Simulation summary

formula, space group, case, method, volume per atom [Å³ per atom], observed
Pb4S2SeTe, P4mm, +1.5% uniaxial strain along [100], r²SCAN+SOC, 30.1, -
Li, Im-3m, -, OFR2, 19.8, "volume = 21.61 Å³/atom (293 K, diffraction)"